Task: estimate the r²SCAN result for Ba₈Ta₁₅TcO₄₇F (P1).
Answer: volume 15.7 Å³ per atom

Q: What does r²SCAN give for Mg₂HfTiN₄ (Cm)?
A: The volume is 10.5 Å³ per atom.

Experiment gives TiSb2 (I4/mcm) a volume of 21.51 Å³/atom (293 K, diffraction).
Task: estimate the r2SCAN+rVV10 result for TiSb2 (I4/mcm).
Answer: volume 21.4 Å³ per atom

Q: What does r2SCAN+U give for ScWO₄ (Cmmm)?
A: The volume is 11.7 Å³ per atom.

Task: estimate the r²SCAN result for SrScTi3SiN3 (Cmcm).
Answer: volume 14.9 Å³ per atom

Q: What does HSE give for Gd₂MgZrO₆ (Ibca)?
A: The volume is 13.8 Å³ per atom.

Task: estimate the r2SCAN+rVV10 result for KIrSb (P4/nmm).
Answer: volume 26.7 Å³ per atom

Q: What does r²SCAN give for BaSr₂Sc₆Zr₆Sb₆S₃ (Pmmn)?
A: The volume is 24.5 Å³ per atom.

Q: What does r²SCAN give for Ag24Si7BO32 (R3)?
A: The volume is 12.9 Å³ per atom.

Q: What does r²SCAN give for AlVW2O10 (P-4)?
A: The volume is 12.8 Å³ per atom.

Q: What does r²SCAN give for BeAl₂SiP₄ (I4̄2m)?
A: The volume is 18.6 Å³ per atom.

Q: What does r2SCAN+rVV10 give for GaCr₈Te₁₆ (P3m1)?
A: The volume is 26.8 Å³ per atom.

Q: What does r2SCAN+rVV10 give for Mg₂TeSe (P4̄m2)?
A: The volume is 29.5 Å³ per atom.

Q: What does r2SCAN+rVV10 give for Sc2Ge3Br12 (Pm)?
A: The volume is 29.7 Å³ per atom.

Q: What does r2SCAN+U give for GeV₂MoO₁₀ (P2₁)?
A: The volume is 14.8 Å³ per atom.

Task: estimate the r²SCAN result for Ti₂Ge (Pnma).
Answer: volume 16.5 Å³ per atom